DFT results

sX-LDA gives ordered BeSiP1.5Sb0.5 in C2 (keeping the Be2Si2P3As lattice) a computed smallest direct gap of 0.960 eV.

HSE06 gives Co9AgCu2 in P-1 (P-1-type order, 67% pairs of dissimilar atoms) a density of states within about 0.4 eV of the Fermi level of 0.301 states/eV per atom, a spin polarisation near the Fermi level of -32.99 % and a largest spin moment on one atom of 2.117 μB.

SCAN predicts that AgAlTiSe4 in I-4 (on the lattice of AgAlSnSe4) has a mean electron mass of 1.03 electron masses.

r2SCAN gives MnS in P42/mnm (at 10 gigapascals) a net moment of 0.0 μB per atom.

MS1 predicts that Hf2VS2Se4 in P3m1 has a computed band gap of 0.0 eV.

PBEsol predicts that AsTe2 in P-3m1 has a lattice constant a of 4.117 Å, a lattice constant c of 5.483 Å, a density of 6.810 g/cm³ and a mean distance to the nearest neighbour of 2.903 Å.

DD-r2SCANH predicts that C5H4P2O3Se2 in P-1 has a computed band gap of 3.7 eV.

TPSS gives a two-dimensional crystal of Ge2Bi2Se5 (biaxial strain ε∥ = -0.5%) a mean electron mass of 0.12 electron masses.

HSE06 predicts that D0a MoNi3 (-2.4% (010) biaxial strain) has a density of states within about 0.2 eV of the Fermi level of 0.504 states/eV per atom, an energy relative to the unstrained cell of 20.19 meV/atom and a mean in-plane stress, positive in tension of -12.13 GPa.

HSE06 gives PdInSn4 in P4/mmm an energy of formation of -0.1 eV per atom.

SOGGA11 predicts that HfNb2WC3 in R3m has a density of states within about 0.2 eV of the Fermi level of 0.363 states/eV per atom.

HSE06 predicts that BaLaFeRuO6 in P-42c (remark: doubtful) has a largest spin moment on one atom of 4.192 μB.

r2SCAN predicts that Ca3Cu3Ga6Sn2Si in C2 has a density of states within about 0.4 eV of the Fermi level of 0.229 states/eV per atom.

HSE06+D3(BJ) gives C7H6N2S8 in C2 (remark: doubtful: it includes the strain energy of another functional's geometry) an energy of formation of 0.2 eV per atom.

PET-OMat-S (machine-learned potential) gives Co2Cu5 in R-3m an energy of formation of 0.0 eV per atom.

PBEsol predicts that ScIrNiGe2 in I-4m2 (keeping the ScCoNiGe2 lattice) has a mean distance to the nearest neighbour of 2.431 Å and a mean distance from the Ir site to its 4 nearest neighbours of 2.340 Å.

HSE06 predicts that La4Sc3InO12 in P-1 has a computed smallest direct gap of 6.141 eV.

WC predicts that CuCN2 in P63/mmc has a density of states within about 0.2 eV of the Fermi level of 0.716 states/eV per atom.

HSE06 predicts that Au5In in P2/m has a density of states within about 0.2 eV of the Fermi level of 0.239 states/eV per atom.

r2SCAN gives Zr2FeAl3 in R-3m (spins up-up-down-down) (remark: doubtful) an energy relative to the parallel start of 39.08 meV per Fe atom.

LDA predicts that Ta2SnS4Se2 in P3m1 (remark: doubtful: it includes the strain energy of another functional's geometry) has an energy of formation of -0.8 eV per atom.

PBEsol predicts that CoCu4Al7 in Cmm2 (at 4 GPa) has a volume of 13 Å³ per atom.

WC gives IrCoZn2 in P4/mmm a density of states within about 0.2 eV of the Fermi level of 1.224 states/eV per atom, a mean Fermi velocity of 2.628 10⁵ m/s, a spin polarisation near the Fermi level of -66.18 % and a largest spin moment on one atom of 1.025 μB.

r2SCAN predicts that LaGd2SnO in P4/mmm (remark: not the ground state) has a net moment of 3.2 μB per atom.

Stillinger-Weber (force field) predicts that ordered Zn0.75Hg0.25S0.75Se0.25 in Amm2 has a volume of 22 Å³ per atom.

MS2 predicts that Sr2MgS3 in P-3m1 has a computed smallest direct gap of 3.630 eV.

HSE06 predicts that tetragonal KMnF3 in I4/mcm (uniaxial strain ε = -1.5% along [001]) (remark: not the ground state) has a largest spin moment on one atom of 4.650 μB. In experiments on KMnF3 (Pnma), the ordered moment is 4.8 μB (for Mn, give or take 0.2, at 10 K, by neutron diffraction, on a powder).

r2SCAN predicts that pyrochlore-type La2Zr2O7 (+1% (001) biaxial strain) has a hole mass (harmonic mean over directions) of 0.839 m_e, an energy relative to the unstrained cell of 2.694 meV/atom and a mean in-plane stress, positive in tension of 2.966 GPa.

r2SCAN gives CdRh2Se4 in C2/m a computed smallest direct gap of 0.227 eV.

rVV10 predicts that C12H12O4 in C2/m (at 4.5 gigapascals) has a computed smallest direct gap of 4.056 eV.

PBEsol gives LiHfIrSn in F-43m a static permittivity of 26.

OFR2 predicts that YRu12B6 in R-3m (remark: doubtful: it includes the strain energy of another functional's geometry) has an energy of formation of -0.2 eV per atom.